Computed values

Rb2MnCl6 (Fm-3m), spins parallel by HSE06+SOC -> calculated Eg 2.06 eV
chalcopyrite-type GeP2Zn by GAM -> calculated Eg 1.61 eV; vs experiment: band gap 2.05 eV (experimental pseudodirect gap quoted from Landolt-Börnstein)
Al4HfIr5 (P4/mmm, #123), +1.5% uniaxial deformation along [001] by HSE -> calculated Eg 0.00 eV
BiK4Na2Sb (P-6m2, #187), -1.2% uniaxial deformation along [1-100] by HSE -> calculated Eg 0.58 eV
In2B2PAs3 (Cm), -1.5% biaxial strain in the (010) plane by HSE -> calculated Eg 0.44 eV
CaO8Sb2Sn (C2/m, #12), fixed CaSnAs2O8 cell by HSE -> calculated Eg 3.05 eV
low cristobalite (O2Si) by HSE -> calculated Eg 7.42 eV; vs experiment: O2Si (amorphous, fused silica): band gap 9.0 eV (298 K)
C3Ge4Si5 (P3m1, #156), +1.6% biaxial strain parallel to (0001), zero out-of-plane strain by r²SCAN -> calculated Eg 0.00 eV
InRu2Y3 (P4/mmm, #123), +1% uniaxial deformation along [100] by HSE -> calculated Eg 0.00 eV
Br4Cs2F2S (I4/mmm, #139) by DD-r2SCANH -> calculated Eg 3.32 eV
AgS2Sc (P3m1, #156) by HSE -> calculated Eg 2.62 eV
FPS3 (Pc, #7), +1.2% (100) biaxial strain by PBEsol+D3 -> calculated Eg 2.16 eV